According to DFT (r2SCAN), BaYb(CN2)Cl2 (space group Cm) has a formation energy of -1.73 eV atom⁻¹.
According to DFT (r2SCAN), NaSr3IrO6 (space group R-3c) has a mean atomic volume of 14.1 Å^3/atom. When NaSr3IrO6 (R-3c) is measured, the volume is 14.08 Å³/atom (diffraction).
According to r2SCAN+U, Na2Sc2MoO6 (space group C2/m) has an E_hull of 69 meV per atom and a crystallographic density Dx of 3.91 g/cc.
At the DFT (r2SCAN) level, NaNb3Te4O16 (space group P2_1/m) shows a Nb 4d orbital occupancy per atom of 2.5, an occupied Nb 4d band center relative to the valence band maximum of -4.09 eV, a Te 5s orbital occupancy per atom of 1.4, an occupied Te 5s band center relative to the valence band maximum of -8.10 eV, a Te 5p orbital occupancy per atom of 1.8 and an occupied Te 5p band center relative to the valence band maximum of -4.51 eV.